Simulation summary

Crystal; Symmetry; expt.; Theory; Magnetic moment per atom [μ_B/atom]
Cs2GaLi3S4; C222, no. 21; -; PBE; 0.00
As2Cd3O8; C2, no. 5; -; r2SCAN; 0.00
CuGaI4; I-4; -; PBE; 0.00
K3O4Sb; P2/c, no. 13; -; r2SCAN; 0.00
CaIn2P2; P6_3/mmc, no. 194; -; r2SCAN+rVV10; 0.00
CsHgO3Y; Cmcm, no. 63; -; r2SCAN+rVV10; 0.00
K2CuO2; Immm; -; r2SCAN; 0.00
Al2MoTi3; I4/mmm, no. 139; -; r2SCAN; 0.00
ClH3LiN; P2_1, no. 4; -; r2SCAN+rVV10; 0.00
AsMgNa; F-43m, no. 216; -; r2SCAN; 0.00
IrNaS2; R-3m, no. 166; -; r2SCAN+rVV10; 0.00
AgPRbSe3; C2/m, no. 12; -; r2SCAN+rVV10; 0.00
K3NaCaAs2; P-4m2; -; r2SCAN; 0.00
Cl6LuY; P-6, no. 174; -; r2SCAN+rVV10; 0.00
O5PV2; Fddd, no. 70; VP0.5O2.5 (alloy, C2/c): saturation moment per atom = 0.0675 μB (2 K, magnetisation); PBE; 0.00
Co17Sc2; R-3m, no. 166; -; r2SCAN; 1.50
AsCrTi; Pnma, no. 62; -; r2SCAN; 0.00
Ba4Rb2S5; P2/m, no. 10; -; r2SCAN+rVV10; 0.00
ThOS; P4/nmm; -; r2SCAN; 0.00
CoMnSi2; Pmn2_1, no. 31; -; PBE; 0.00
Cl2HLi; Cm, no. 8; -; optB86b-vdW; 0.00
F6FeKNi; R-3m, no. 166; -; r2SCAN+U; 0.00
Rb2BaSnTe4; I-42m; -; r2SCAN+rVV10; 0.00
Mn2OSe; P-4m2, no. 115; -; r2SCAN+rVV10; 0.00
As2Te3; Pmn2_1, no. 31; -; rev-vdW-DF2; 0.00
chalcopyrite CaGeN2; -; -; HSE06; 0.00
Cs5K2Pb8; R-3m, no. 166; -; r2SCAN; 0.06
AuSe4TaTl2; C2, no. 5; -; vdW-DF-cx; 0.00
t-BaF4Sn; -; -; HSE06+D3; 0.00
CuNi(BO3)F; Pc; -; r2SCAN+U; 0.00
MoO4Tl; I4_1/a, no. 88; -; HSEsol; 0.00
BiPd3; Pm-3m, no. 221; -; r2SCAN; 0.00